First-principles data

* PbO, sheet: rVV10 calculated bandgap energy 2.33 eV
* trigonal magnesium zinc oxide (MgZnO2) in P3m1, [1-100] axis strained uniaxially by -0.5%: HSE06@PBE calculated bandgap energy 3.46 eV [measured: Mg0.5Zn0.5O (alloy): band gap = 4.5 eV (film)]
* cubic Al-La compound AlLa in Pm-3m: DFT-PBEsol calculated bandgap energy 0.00 eV [measured: AlLa (Cmcm): band gap = 0 eV (a metal, no gap)]
* cubic Ba1 Hf1 O6 Sn1 Sr1 in F-43m: HSE06@PBE calculated bandgap energy 5.93 eV